According to G0W0 with spin-orbit coupling, CaZn2P2 (P-3m1) has a theoretical band gap of 1.76 eV.
In experiments on SrAl2O4 (P21), the optical gap is 6.5 eV (onset of fundamental absorption in VUV spectra). At the hybrid DFT (HSE06) level, hexagonal strontium aluminate (P6_322) shows a theoretical band gap of 5.16 eV.